Crystal  Symmetry  Case  Method  Remark  Highest zone-center phonon frequency [cm⁻¹]  observed
SnSiO4  F-43m, no. 216  -  DFT-r2SCAN  without LO-TO splitting  1108  -
Ga2B4As3Sb3  P3m1, no. 156  -  PET-OMAD-S+D3(BJ) (machine-learned potential)  without LO-TO splitting  657  -
Au2In2Te3S  C2  -  PET-OMAD-S (machine-learned potential)  without LO-TO splitting  295  -
CsRb3P2I10  Pmm2, no. 25  -  DFT-PBEsol  without LO-TO splitting  327  -
KInO2  R-3m, no. 166  -  DFT-PBEsol  without LO-TO splitting  507  -
NaMgSbCl6  P312, no. 149  -  DFT-r2SCAN  without LO-TO splitting  286  -
Zr2V2C3N  R-3m, no. 166  -  PET-MAD-S 1.6 (machine-learned potential)  without LO-TO splitting  691  -
Ta2V2C3  R3m  -  PET-OMAD-S (machine-learned potential)  without LO-TO splitting  713  -
MnPt2PdCo2  P4mm, no. 99  -  SevenNet-l3i5 (machine-learned potential)  without LO-TO splitting  335  -
Al6MoO12  R-3  -  PBEsol0  without LO-TO splitting  908  -
VWIr10  Imm2, no. 44  -  PET-OMat-S (machine-learned potential)  without LO-TO splitting  238  -
Cs2Cd2PBi  P4mm, no. 99  -  PET-OMAD-S (machine-learned potential)  without LO-TO splitting  204  -
Pb5Sn2Se7  Immm  Immm order with 43% unlike pairs  PET-OMAD-S (machine-learned potential)  without LO-TO splitting  140  -
La2RhIn4Pb2  I4/mmm  -  DFT-PBEsol  without LO-TO splitting  188  -
MgV2O4  R3m, no. 160  -  PET-OMat-S (machine-learned potential)  not the ground state; without LO-TO splitting  647  -
V11Mn  Immm, no. 71  -  DFT-PBEsol  without LO-TO splitting  290  -
RePt2SSe5  P3m1, no. 156  -  rVV10  without LO-TO splitting  296  -
SrNiS3  P6_3/mmc, no. 194  -  PET-MAD-S 1.6 (machine-learned potential)  without LO-TO splitting  377  -
InGa6Sb5As2  R3m, no. 160  -  MACE-MPA-0 (machine-learned potential)  without LO-TO splitting  230  -
Hg4SnTe4Se  Cm, no. 8  -  PET-OMat-S+D3(BJ) (machine-learned potential)  without LO-TO splitting  161  -
ZrSiS  P4/nmm  -  DFT-r2SCAN  without LO-TO splitting  352  highest zone-centre phonon 347 cm⁻¹ (tetragonal PbFCl-type, single crystal, 300 K, Raman spectroscopy)
XeF4  I4/m, no. 87  under an applied pressure of 8 GPa  PBEsol+D3(BJ)  without LO-TO splitting  536  -
CBr2Se4  Pna2_1, no. 33  under an applied pressure of 0.5 GPa  MACE-MPA-0+D3(BJ) (machine-learned potential)  doubtful: it relaxed to a cell whose proportions differ from the given one's by over 8%; without LO-TO splitting  744  -
TaPd2Au  I4/mmm, no. 139  -  DFT-PBEsol  without LO-TO splitting  198  -
LuSbO4  I4_1/amd, no. 141  -  DFT-PBEsol  without LO-TO splitting  808  -
K4Au2PBi  Amm2, no. 38  -  PET-OMAD-S (machine-learned potential)  without LO-TO splitting  309  -
MgSc2Fe  P4/mmm, no. 123  -2% equibiaxial strain in (001)  HSE12  without LO-TO splitting  298  -
Ba3Sc2Bi4  C2/m  -  PET-MAD-S 1.6+D3(BJ) (machine-learned potential)  without LO-TO splitting  261  -
CoIr3Ge2  P-6m2, no. 187  -  PET-OMat-S (machine-learned potential)  without LO-TO splitting  266  -
KAlO2  Pbca, no. 61  +1.6% equibiaxial strain in (001)  DFT-r2SCAN  without LO-TO splitting  912  -
C2N4O4S3  C2/c, no. 15  under an applied pressure of 4.5 GPa  r2SCAN+D3(BJ)  without LO-TO splitting  1566  -
C5FeTe5  C2/c, no. 15  -  rVV10  without LO-TO splitting  1027  -